DFT results

Calculations on CdPbSb$_2$ [#122] with HISS+SOC yield a theoretical electronic band gap of 0.00 eV.
Calculations on LaVO$_4$ (lanthanum orthovanadate) [#125] (under an applied pressure of 3 GPa) with RS-DDH yield a theoretical electronic band gap of 4.53 eV. As measured, LaVO4 (monoclinic monazite, P21/c) at ambient pressure has a band gap of 3.5 eV (powder).
Calculations on Hf$_2$TaIn [#123] with SCAN+rVV10 yield a theoretical electronic band gap of 0.00 eV.
Calculations on MgCdCu [#129] (lattice fixed to that of MgAgCu) with HISS+SOC yield a theoretical electronic band gap of 0.00 eV.
Calculations on Cu$_2$TlAlS$_4$ [#82] with GW (G0W0 from r²SCAN) yield a theoretical electronic band gap of 0.57 eV.
Calculations on SrTe [R3m] with rSCAN yield a theoretical electronic band gap of 2.20 eV. In the lab, SrTe (Fm-3m) shows a smallest direct gap of 3.6 eV (optical spectroscopy).
Calculations on Sc$_4$SnO$_8$ [#12] with TASK yield a theoretical electronic band gap of 5.23 eV.
Calculations on CaAuPdGe$_2$ [#119] with HISS+SOC yield a theoretical electronic band gap of 0.00 eV.
Calculations on NaCuS [#187] with WC yield a theoretical electronic band gap of 0.17 eV.
With M06-SX, we obtain for CdLa$_2$VO$_6$ [#148] (lattice fixed to that of MgLa$_2$VO$_6$) a theoretical electronic band gap of 3.44 eV.
With AM05, we obtain for LiNi$_7$ [#225] (lattice fixed to that of PtNi$_7$) a theoretical electronic band gap of 0.00 eV.
Calculations on BaMgO$_2$ [#129] (under an applied pressure of 16 GPa) with HSE06 yield a theoretical electronic band gap of 4.28 eV.
Calculations on LaY$_2$NC$_2$ [#164] (+1% (0001) biaxial strain) with HSE06 yield a theoretical electronic band gap of 0.00 eV.
Calculations on AuPbTeF [#129] (under an applied pressure of 6 GPa) with HSE06 yield a theoretical electronic band gap of 0.89 eV.
Calculations on Al$_3$PSb$_2$ [#119] (+0.5% (110) biaxial strain) with HSE06 yield a theoretical electronic band gap of 1.45 eV.
With PBEsol, we obtain for ordered Mg$_{0.25}$Zn$_{0.75}$S$_{0.5}$Te$_{0.5}$ [#5] (+1.6% uniaxial deformation along [100], cell otherwise fixed) a theoretical electronic band gap of 1.58 eV.
With HSE06, we obtain for InAl$_5$P$_6$ [#146] (lattice fixed to that of InGa$_5$P$_6$) a theoretical electronic band gap of 2.59 eV.
With BLYP, we obtain for CdCN$_2$ (cadmium carbodiimide) [#166] (uniaxial strain ε = -1.5% along [11-20]) a theoretical electronic band gap of 2.11 eV.
Calculations on ordered In$_{0.25}$Ga$_{0.75}$As [#38] with HSE06 yield a theoretical electronic band gap of 0.94 eV. Measurements on In0.25Ga0.75As (alloy, F-43m) find a band gap of 1.18 eV (film, strained on GaAs, optical measurement).
Calculations on trigonal BaSi2 [P-3m1] (-1.5% biaxial strain in the (10-10) plane) with PBEsol yield a theoretical electronic band gap of 0.00 eV. In experiments on unstrained BaSi2 (Pnma), the band gap is 1.24 eV (diffuse reflectance).
With r2SCAN, we obtain for SnSi2 [I41/amd] (-2.25% biaxial strain in the (001) plane) a theoretical electronic band gap of 0.22 eV.
With HSE12, we obtain for RbSnSb [#160] a theoretical electronic band gap of 0.95 eV.
With sX-LDA, we obtain for YSc$_2$InN$_4$ [#47] (+2.25% (010) biaxial strain) a theoretical electronic band gap of 1.46 eV.
With PBEsol, we obtain for Ti$_3$Pt$_4$ [#139] (lattice fixed to that of Ti$_3$Cu$_4$) a theoretical electronic band gap of 0.00 eV.
With HSE06, we obtain for WO$_2$Cl$_2$ (tungstyl chloride) [#26] a theoretical electronic band gap of 3.22 eV. When WO2Cl2 (Cc) is measured, the band gap is 2.8 eV (UV-vis diffuse reflectance).
With r2SCAN, we obtain for ordered Mg$_{0.5}$Zn$_{0.5}$S$_{0.25}$Se$_{0.75}$ [#156] (uniaxial strain ε = +1% along [11-20]) a theoretical electronic band gap of 2.12 eV.
Calculations on As$_3$P [#164] with rVV10 yield a theoretical electronic band gap of 0.00 eV.
With PBEsol, we obtain for Cu$_3$Ge (tricopper germanide) [#139] a theoretical electronic band gap of 0.00 eV.
With HSE06, we obtain for ZnGa4As4S [R3m] a theoretical electronic band gap of 1.47 eV.
Calculations on InAl3AsSb3 [R3m] with GW (G0W0 from r²SCAN) yield a theoretical electronic band gap of 0.57 eV.
Calculations on ordered NiAl$_{0.75}$In$_{1.25}$ [#215] with HISS yield a theoretical electronic band gap of 0.00 eV.
With HSE06, we obtain for MgGa$_2$S$_3$Se [#1] a theoretical electronic band gap of 3.54 eV.